How well do first-principles methods describe Li17Ag3Sn6 (P31m)?

Volume. Calculations give 18.33 Å³/atom with r²SCAN and 18.07 Å³/atom with r2SCAN+rVV10. Experiment gives 18.43 Å³/atom (223 K, diffraction).